r²SCAN predicts that Li2O (space group Fm-3m) (+4.5% uniaxial strain along [001]) (remark: without LO-TO splitting) has a highest-frequency Γ mode without LO–TO splitting of 547 1/cm. Measurements on unstrained Li2O (antifluorite, Fm-3m) find a highest zone-centre phonon of 520 cm⁻¹ (powder, Raman spectroscopy).

HSE06 gives tetragonal Zn3Cu (space group I4/mmm, No. 139) (remark: without LO-TO splitting) a highest-frequency Γ mode without LO–TO splitting of 196 1/cm.

Stillinger-Weber (force field) gives CdS (space group R3m) (+2.25% biaxial strain in the (0001) plane) (remark: without LO-TO splitting) a highest-frequency Γ mode without LO–TO splitting of 372 1/cm. In experiments on CdS (F-43m), the highest zone-centre phonon is 246 cm⁻¹ (film, 4.1 nm, 100 K, in situ resonant Raman).

r²SCAN gives orthorhombic PbZn4Se5 (space group Imm2, No. 44) (remark: without LO-TO splitting) a highest-frequency Γ mode without LO–TO splitting of 221 1/cm.

r²SCAN gives orthorhombic AlBN2 (space group Pmc2_1, No. 26) (-3.6% equibiaxial strain in (100)) (remark: without LO-TO splitting) a highest-frequency Γ mode without LO–TO splitting of 1101 1/cm.

r²SCAN gives orthorhombic Hf2B3C (space group Imm2, No. 44) (remark: without LO-TO splitting) a highest-frequency Γ mode without LO–TO splitting of 864 1/cm.

MACE-MPA-0 (machine-learned potential) predicts that LaCoAl5 (space group P4/mmm) (remark: without LO-TO splitting) has a highest-frequency Γ mode without LO–TO splitting of 364 1/cm.

PET-OMat-S (machine-learned potential) gives Y2CoGe3 (space group Cm) (remark: without LO-TO splitting) a highest-frequency Γ mode without LO–TO splitting of 276 1/cm.

r²SCAN gives hexagonal Nb4Li3 (space group P6/mmm, No. 191) (remark: without LO-TO splitting) a highest-frequency Γ mode without LO–TO splitting of 577 1/cm.

LDA predicts that cubic CdSe (space group F-43m, No. 216) (uniaxially strained by +3% along [110]) (remark: without LO-TO splitting) has a highest-frequency Γ mode without LO–TO splitting of 177 1/cm. In the lab, unstrained CdSe (zincblende, F-43m) shows a zone-centre TO phonon of 169 cm⁻¹ (300 K).

r²SCAN predicts that tetragonal Zr5Ru3 (space group P4/mmm, No. 123) (uniaxially strained by -1.5% along [110]) (remark: without LO-TO splitting) has a highest-frequency Γ mode without LO–TO splitting of 251 1/cm.

GGA-PBEsol gives Bi2O2Se (space group I4/mmm) (+0.5% uniaxial strain along [001]) (remark: without LO-TO splitting) a highest-frequency Γ mode without LO–TO splitting of 434 1/cm.

revPBE0 gives rhombohedral InAl6P6As (space group R3m, No. 160) (remark: without LO-TO splitting) a highest-frequency Γ mode without LO–TO splitting of 487 1/cm.

PET-OMat-S (machine-learned potential) predicts that tetragonal ordered BeSn0.5Si0.5As2 (space group I-4, No. 82) (+0.8% equibiaxial strain in (110)) (remark: without LO-TO splitting) has a highest-frequency Γ mode without LO–TO splitting of 532 1/cm.

GGA-PBEsol predicts that monoclinic CdZn2Te3 (space group Cc, No. 9) ((001) in-plane biaxial strain of +1.5%, no out-of-plane cell relaxation) (remark: without LO-TO splitting) has a highest-frequency Γ mode without LO–TO splitting of 172 1/cm.

r²SCAN+D3(BJ) gives beta-SeO2 (space group Pmc2_1, No. 26) (-1.6% equibiaxial strain in (001)) (remark: without LO-TO splitting) a highest-frequency Γ mode without LO–TO splitting of 930 1/cm.

SevenNet-l3i5 (machine-learned potential) predicts that hexagonal IrRuGe (space group P-62m, No. 189) (remark: without LO-TO splitting) has a highest-frequency Γ mode without LO–TO splitting of 292 1/cm.

HSE06 gives tetragonal AuInSn (space group P4_2/mmc, No. 131) (remark: without LO-TO splitting) a highest-frequency Γ mode without LO–TO splitting of 144 1/cm.

r²SCAN gives rhombohedral HgSe (space group R3m, No. 160) (remark: without LO-TO splitting) a highest-frequency Γ mode without LO–TO splitting of 175 1/cm. As measured, HgSe (F-43m) has a highest zone-centre phonon of 133 cm⁻¹ (90 K, Raman scattering).

EAM (force field) gives tetragonal AgZr2Al (space group P4/mmm, No. 123) (remark: without LO-TO splitting) a highest-frequency Γ mode without LO–TO splitting of 232 1/cm.

r²SCAN predicts that trigonal Rb2TeO3 (space group P321, No. 150) (+1.5% equibiaxial strain in (0001)) (remark: without LO-TO splitting) has a highest-frequency Γ mode without LO–TO splitting of 763 1/cm.

GGA-PBEsol gives monoclinic BaSe3 (space group C2/m, No. 12) (remark: without LO-TO splitting) a highest-frequency Γ mode without LO–TO splitting of 170 1/cm.

rVV10 predicts that orthorhombic CSe (space group Pnma, No. 62) (under an applied pressure of 0.5 GPa) (remark: without LO-TO splitting) has a highest-frequency Γ mode without LO–TO splitting of 989 1/cm.

r²SCAN predicts that monoclinic KRbPdO2 (space group C2/m, No. 12) (remark: without LO-TO splitting) has a highest-frequency Γ mode without LO–TO splitting of 524 1/cm.

HSEsol gives cubic NiAlGe (space group F-43m, No. 216) (remark: without LO-TO splitting) a highest-frequency Γ mode without LO–TO splitting of 300 1/cm.

GGA-PBEsol gives orthorhombic LaAgSi2 (space group Cmcm, No. 63) (remark: without LO-TO splitting) a highest-frequency Γ mode without LO–TO splitting of 436 1/cm.

GGA-PBEsol predicts that rhombohedral LaBiRuAlO6 (space group R3, No. 146) (remark: without LO-TO splitting) has a highest-frequency Γ mode without LO–TO splitting of 705 1/cm.

GGA-PBEsol gives PdPt2Bi2 (space group R-3m) (-1% biaxial strain in the (0001) plane) (remark: without LO-TO splitting) a highest-frequency Γ mode without LO–TO splitting of 162 1/cm.

GGA-PBEsol gives orthorhombic CaPdO3 (space group Cmcm, No. 63) (remark: doubtful: two programs disagree under PBEsol; without LO-TO splitting) a highest-frequency Γ mode without LO–TO splitting of 622 1/cm.

HSE06 predicts that Co2B (space group I4/mcm) (at 8 GPa) (remark: without LO-TO splitting) has a highest-frequency Γ mode without LO–TO splitting of 546 1/cm.

GGA-PBEsol predicts that monoclinic ordered HfPtZn0.5Hg0.5 (space group C2/m, No. 12) (+1.6% equibiaxial strain in (001)) (remark: without LO-TO splitting) has a highest-frequency Γ mode without LO–TO splitting of 208 1/cm.

Stillinger-Weber (force field) gives trigonal Cd2Hg4STe5 (space group P3m1, No. 156) (uniaxially strained by +0.5% along [1-100]) (remark: without LO-TO splitting) a highest-frequency Γ mode without LO–TO splitting of 309 1/cm.